DFT results

[HSEsol] triclinic Ag₁₆In₁₆PSe₁₅S₁₅At (#1): density ρ = 5.53 g/cc, energy relative to the most stable decomposition products = 17 meV atom⁻¹
[r2SCAN] monoclinic Li₁₀Be₃O₈ (#13): net spin moment = 0.0 μ_B/atom
[r2SCAN] rhombohedral Hf₂Ag₂N (#166): E_f = -0.7 eV per atom
[r2SCAN] tetragonal FeCu₂Al₂ (#139): bulk elastic modulus = 133 GPa
[r2SCAN] tetragonal Ti₄MoN₄ (#87), face: (0 0 1): area fraction of {001} facets in the Wulff shape = 34 %
[r2SCAN] cubic Fe₃Ir (#225): maximum local magnetic moment = 3.08 μ_B, net magnetization = 2.19 T, abs(P(EF)) = 19 %, energy change from FM to the most stable non-FM ordering = 178 meV per magnetic atom
[HSE06] RbKHfO2(O2) (P21/c): calculated minimum direct energy gap = 5.46 eV, calculated energy gap including spin-orbit interaction = 5.44 eV
[r2SCAN] cubic Hf₇Nb₂N₉ (#225): net spin moment = 0.0 μ_B/atom
[r2SCAN] monoclinic Ca₂La₂NiO₇ (#5): density ρ = 5.68 g/cc, energy relative to the most stable decomposition products = 11 meV atom⁻¹, atomisation energy per atom = 5.92 eV per atom
[r2SCAN] rhombohedral Pb₂Mo₃O₈ (#160): E_f = -1.9 eV per atom
[r2SCAN] Co3Ru (P63/mmc): net spin moment = 1.6 μ_B/atom
[HSE06] trigonal Zn₂PCl (#164): net spin moment = 0.0 μ_B/atom
[the study of doping limits (r²SCAN, against HSE06's band edges)] rhombohedral CdAl₄As₄S (#160): n-type doping limit (E_CBM − EF) = 0.56 eV, EF − EV at the p-type doping limit = 0.46 eV
[r²SCAN+D4] triclinic (C₁₆H₁₇ONSe)(C₁₆H₁₇O₂N) (#1), (10-1)-oriented surface: surface energy per unit area = 0.1 J m⁻²
[r2SCAN] cubic Nd₆ThSe₈ (#225): bulk elastic modulus = 67 GPa
[r2SCAN] orthorhombic ZnV₂O₆ (#60): cell volume per atom = 10 Å³ per atom; vs measured: ZnV2O6 (C2): volume 11.07 Å³/atom (diffraction)
[HSE06] monoclinic KTlTiO₃ (#11): calculated minimum direct energy gap = 2.67 eV, calculated energy gap including spin-orbit interaction = 2.42 eV
[r2SCAN] Rh7CuGe8 (Pm): bulk elastic modulus = 163 GPa
[r²SCAN+D4] 1T-HfS₂ (#164): E_f = -1.8 eV per atom
[r2SCAN] VMoAl3Si (C2): density ρ = 4.85 g/cc, energy relative to the most stable decomposition products = 139 meV atom⁻¹, atomisation energy per atom = 4.57 eV per atom, DOS at EF = 0.26 per eV per atom
[r²SCANh] triclinic Zn₅AlV₅O₁₈(CO₃) (#1), spin-unpolarized: calculated minimum direct energy gap = 3.43 eV, density ρ = 4.16 g/cc
[r2SCAN] Ta16Ru7 (I4/mmm): E_f = -0.3 eV per atom
[r2SCAN] orthorhombic LuScAl₂O₆ (#26): density ρ = 6.39 g/cc, energy relative to the most stable decomposition products = 31 meV atom⁻¹, atomisation energy per atom = 6.84 eV per atom
[r2SCAN] tetragonal TiNbAl₅Si (#123): modulus of elasticity in shear = 105 GPa, Young modulus = 249 GPa
[r2SCAN] tetragonal AgTh₂V₃O₁₂ (#141): E_f = -2.9 eV per atom
[r2SCAN] tetragonal MgZnTe₂ (#115), (112)-oriented surface: surface energy per unit area = 0.3 J m⁻²
[the study of a defect (r²SCAN, against HSE06's band edges)] pseudobrookite-type Sc₂TiO₅, oxygen vacancy: O vacancy formation energy under O-poor conditions with the Fermi level at mid-gap = -0.49 eV
[r2SCAN] olivine-type CaMgGeO₄: bulk elastic modulus = 105 GPa
[r2SCAN] trigonal Zn₈Hf₉N₁₈ (#156), (10-10)-oriented surface: surface energy per unit area = 1.4 J m⁻²
[r²SCAN+U] monoclinic Ni₃Rh₂O₆ (#12): E_f = -1.0 eV per atom
[HSE06] orthorhombic Mg₂CdAs₂ (#73): calculated band gap = 1.4 eV
[r2SCAN] Ca2HgGa (Fm-3m): density ρ = 5.71 g/cc, energy relative to the most stable decomposition products = 26 meV atom⁻¹, atomisation energy per atom = 2.41 eV per atom, DOS at EF = 0.54 per eV per atom